How well do first-principles methods describe LiCeP4O12 (C2/c)?

Volume. Calculations give 12.95 Å³/atom with r²SCAN+U. In the lab it is 12.89 Å³/atom (298 K, diffraction).